DFT results

Formula  Space group  System  Method  Result  measured
La2CrO6  C2/c  (001) surface, 4.0 Å film  HISS+SOC  calculated direct gap E$_{g}$,dir 4.637 eV  bulk La2CrO6 (C2/c): band gap = 2.39 eV (powder, diffuse reflectance absorption edge)
MgSb2F8  -  neutral Sb vacancy in a sheet, 33-atom cell  r²SCAN  E$_{vac}$ − E$_{CBM}$ 7.61 eV  -